Computed values

compound	symmetry	case	experiment	functional	remark	result
η-AuSn4	Ccce	(001) face, slab thickness = 12.9 Å	-	GGA-PBE	-	electron work function 4.20 eV
delta-NbNi3	-	(100) face, slab thickness = 8.4 Å	-	GGA-PBEsol	-	calculated electronic band gap 0.00 eV
ZrSe2 (zirconium(IV) selenide)	P6_3/mmc	isolated sheet, number of layers: 2	ZrSe2 (P-3m1): ionisation energy = 6.12 eV (single crystal, (001) face, photoemission)	DFT-LDA	-	E_vac − E_VBM 6.25 eV
TiS2 (titanium disulphide)	P-3m1	isolated sheet, number of layers: 5	-	PBE+D3(BJ)	-	near-Fermi-level density of states (DOS, window half-width ≈ 0.2 eV) 0.167 states/eV per atom
Cd1 Mg1 O6 Sn2	R3	vanadium-on-Sn substitution (site 1 of 2), 1/8 substitution	-	vdW-DF-cx	-	calculated largest gap near E_F 1.862 eV; calculated HOMO-LUMO energy gap ΔE_HL 0.000 eV
As4 Ga4 In1 Sb1	R3m	(11-20) face, slab thickness = 8.3 Å	-	HSEsol	-	calculated electronic band gap 1.45 eV
ZnSiN2	P3m1	(11-20) surface, 9.2 Å film	-	PBE0@PBE	-	electron affinity 3.37 eV
Hf1 S3 Se1 Zr1	P3m1	As-on-Se substitution (As_{Se}), 1/4 substitution	-	GGA-PBEsol	doubtful: it includes the strain energy of another functional's geometry	substitution energy 2.04 eV
Al1 As3 Ga1 In1	Imm2	-	-	GGA-PBEsol	-	calculated largest gap near E_F 0.465 eV; calculated HOMO-LUMO energy gap ΔE_HL 0.465 eV
Zn2SSe	P-4m2	Cd substituting for Zn (next to 4 S), 1 in 16	-	PET-OMAD-S (machine-learned potential)	-	substitution energy 0.43 eV
Nb1 O10 Ta2 V1	Pm	N-on-O substitution (N_{O}) (site 9 of 10), 10% N doping	-	LAK	-	M_tot per cell 1 μ_B; maximum spin magnetic moment on a single atom 0.603 μ_B
BaHCl (barium hydride chloride)	-	(100) thin film, thickness: approx. 9 Å	-	PBE+D3	-	electron affinity 1.26 eV
Bi2Te3 (dibismuth tritelluride)	R-3m	isolated sheet, thickness 1 layer	-	PET-OMAD-S+D3(BJ) (machine-learned potential)	-	formation energy -0.08 eV per atom
Cd4 S3 Se2 Zn1	Cm	Cl-on-S substitution (Cl_{S}) (site 1 of 3), 1/9 substitution	-	r²SCAN	doubtful: the moment doesn't fit the electron count, so bands are partly filled on this k-mesh	M_tot per cell 0.553 μ_B; maximum spin magnetic moment on a single atom 0.022 μ_B
Hf1 O4 W1	Pc	-	-	GGA-PBEsol	doubtful: it includes the strain energy of another functional's geometry	formation energy -2.60 eV per atom
ZrNi4As2	P42/mnm	(001) surface, 3.7 Å film	-	GGA-PBEsol	-	surface energy γ 1.74 J m⁻²
CdAs2O6 (cadmium metaarsenate)	P-31m	neutral interstitial As (As_{i}), 27-atom supercell, elemental reference states	-	GGA-PBEsol	-	defect formation energy 5.05 eV
Fe2 Li2 P1 Sb1	P4mm	-	-	GGA-PBEsol	doubtful: the average over energy may be far from the value at the Fermi level itself, and can even change the other way	near-Fermi-level density of states (DOS, window half-width ≈ 0.4 eV) 0.594 states/eV per atom
ordered AlAs0.5Sb0.5	R3m	neutral interstitial H (H_{i}), 28 atoms per supercell	-	GGA-PBEsol	-	maximum change in position of a host atom 0.539 angstrom
ordered Zr0.5Ti0.5O2	P2/c	-	Zr0.5Ti0.5O2 (alloy, Pbcn): band gap = 3.65 eV (diffuse reflectance at room temperature)	PW91	-	calculated lowest direct band-gap energy E_dir 2.881 eV
BiSbSTe2	R3m	-	-	PBE+D3(BJ)	-	calculated electronic band gap 0.17 eV
Bi1 Br2 P2 V1	Pm	neutral vacancy on the P sublattice (v_{P}) (next to 2 V), 24-atom supercell, elemental reference states	-	SevenNet-0 (machine-learned potential)	doubtful: it includes the strain energy of another functional's geometry	defect formation energy 0.06 eV
D019 Ti3Ga	-	-	-	GGA-PBEsol	-	near-Fermi-level density of states (DOS, window half-width ≈ 0.4 eV) 1.004 states/eV per atom
rock salt scandium monoarsenide	-	neutral vacancy on the Sc sublattice (V_{Sc}), arsenic-rich, 32 atoms/cell	-	GGA-PBEsol	-	defect formation energy 2.59 eV